Computed values

Formula  Space group  Case  Method  Remark  Result  experimental value
Cd$_{3}$ZnSTe$_{3}$  No. 38  neutral Zn on the S site, 32-atom supercell, elemental reference states  PET-MAD-S 1.6+D3(BJ) (machine-learned potential)  -  formation energy E$_{f}$ 3.52 eV  -
Ni$_{2}$AuSn$_{4}$  No. 166  -  HSEsol  -  calculated energy gap 0.00 eV  -
cubic antiperovskite Sr$_{3}$SnO  -  Lu replacing Sr, on 1 of 24 sublattice sites  DFT-r2SCAN  doubtful  substitutional energy 0.68 eV  -
FePd$_{2}$Cu  No. 123  -  DFT-HSE06  -  calculated energy gap 0.00 eV  -
YRh$_{2}$B$_{2}$C(100) surface  No. 139  thickness t = 5.6 Å  DFT-r2SCAN  -  workfunction 4.23 eV  -
Ti$_{3}$AlC$_{2}$  No. 194  Au replacing Al, on 1 of 8 sublattice sites  DFT-r2SCAN  -  substitutional energy 0.25 eV  -
PdPS  No. 198  neutral Pd on the S site, cell size N$_{atoms}$ = 24  DFT-r2SCAN  -  greatest distance moved by any host atom 0.167 Å  -
HgCoC$_{4}$N$_{4}$Se$_{4}$  No. 1  P replacing N, on 1 of 8 sublattice sites  DFT-HSE06  -  calculated width of the largest electronic gap close to E$_{F}$ 2.325 eV; calculated HOMO-LUMO gap 2.325 eV; net spin magnetisation per cell 6 μ_B; largest atomic spin magnetic moment 2.566 μ_B  -
Fe$_{2}$Ru$_{3}$Co$_{4}$Ni  No. 6  -  MACE-MPA-0 (machine-learned potential)  -  ΔH$_{f}$ 0.16 eV/atom  -
Al$_{3}$B$_{2}$P$_{4}$As(010) surface  No. 8  thickness t = 3.6 Å  DFT (LDA)  -  ionization energy 5.71 eV  -
Hf$_{3}$Si$_{2}$  No. 127  Al replacing Si, on 1 of 12 sublattice sites  OFR2  doubtful: it includes the strain energy of another functional's geometry  substitutional energy 1.18 eV  -
Ca$_{2}$ZnO$_{3}$(001) surface  No. 71  thickness t = 14.5 Å  MACE-MPA-0 (machine-learned potential)  -  E$_{surf}$ 1.35 J/m²  -
La$_{8}$P$_{4}$S$_{3}$  No. 12  -  BEEF-vdW  -  ΔH$_{f}$ -1.77 eV/atom  -
Na$_{4}$TcO$_{5}$  No. 79  neutral vacancy on the Na sublattice, cell size N$_{atoms}$ = 30  DFT-HSE06  -  density of states within about 0.4 eV of the Fermi energy 0.268 states/eV per atom  -
NbTe$_{2}$  No. 194  isolated sheet, 3-layer slab  r2SCAN+D3(BJ)  -  mean nearest-neighbour (NN) spacing 2.794 Å; vertical distance between the top and bottom atoms 17.18 Å; mean layer spacing 6.766 Å  -
MgZr$_{2}$In(100) surface  No. 139  thickness t = 4.4 Å  DFT-r2SCAN  -  density of states within about 0.2 eV of the Fermi energy 1.517 states/eV per atom  -
Y$_{2}$CuGa(110) surface  No. 123  thickness t = 12.1 Å  mBEEF  -  density of states within about 0.2 eV of the Fermi energy 0.728 states/eV per atom  -
Pb7S2Se2Te3  P-1  -  SOGGA  -  calculated width of the largest electronic gap close to E$_{F}$ 0.359 eV; calculated HOMO-LUMO gap 0.359 eV  -
In2PAs  P1  neutral In vacancy (site 4 of 4), 32-atom cell  DFT-PBEsol  -  calculated HOMO-LUMO gap 0.000 eV  -
TiCoAl$_{2}$(11$\bar{2}$0) surface  No. 166  thickness t = 4.1 Å  DFT-PBEsol  -  net spin moment 0.39 μB/atom  -
211 MAX phase Nb$_{2}$AlC  -  Sn replacing Al, on 1 of 8 sublattice sites  r2SCAN+SOC  -  density of states within about 0.4 eV of the Fermi energy 0.351 states/eV per atom  -
CoSn$_{2}$  No. 140  Ti replacing Sn, on 1 of 16 sublattice sites  DFT-HSE06  -  density of states within about 0.4 eV of the Fermi energy 0.337 states/eV per atom  -
HfNiAl  No. 189  neutral vacancy on the Ni sublattice (9-fold site), 27-atom supercell, elemental reference states  PET-OMat-S (machine-learned potential)  -  formation energy E$_{f}$ 2.26 eV  -
α-AgVO$_{3}$(001) surface  No. 15  thickness t = 10.6 Å  rMS-RPBEl  -  ionization energy 6.65 eV  -
Fe$_{2}$Al(100) surface  No. 139  thickness t = 7.2 Å  DFT-PBEsol  -  density of states within about 0.2 eV of the Fermi energy 0.786 states/eV per atom; near-E$_{F}$ spin polarization -23.87 %; largest atomic spin magnetic moment 2.683 μ_B  -
Sr$_{2}$SnO$_{4}$  No. 138  Ta replacing Sn, on 1 of 4 sublattice sites  DFT-HSE06  -  calculated width of the largest electronic gap close to E$_{F}$ 4.197 eV; calculated HOMO-LUMO gap 0.000 eV  undoped Sr2SnO4 (Cmce): optical gap = 4.6 eV (roughly, at an unstated temperature, by optical absorption)
CoPd2  Immm  (001) surface, 4.0 Å film  DFT-PBEsol  -  E$_{surf}$ 2.12 J/m²  -
Ni$_{2}$Zn$_{2}$Ge  No. 164  -  DFT-r2SCAN  -  cell parameter a 3.943 Å; c-axis lattice parameter 4.990 Å; density ρ 7.926 g/cm3; mean nearest-neighbour (NN) spacing 2.411 Å; shortest interatomic distance 2.366 Å  -
KTlAu2Te2  P-3m1  neutral Tl vacancy, 24-atom cell, from the pure elements  SevenNet-0 (machine-learned potential)  -  formation energy E$_{f}$ 0.52 eV  -
CuCo2Ge2  P2/c  Ni substituting for Co (11-fold site), 1 in 12  DFT-r2SCAN  -  substitutional energy -0.27 eV  -
Li$_{4}$CuCl$_{5}$  No. 160  neutral vacancy on the Cl sublattice (site 4 of 5), cell size N$_{atoms}$ = 40  DFT (LDA)  -  net spin magnetisation per cell 1 μ_B; largest atomic spin magnetic moment 0.026 μ_B  -
KAsS3  P1  Cl substituting for S (2-fold site), 1 in 18  DFT (LDA)  -  net spin magnetisation per cell 1 μ_B; largest atomic spin magnetic moment 0.307 μ_B  -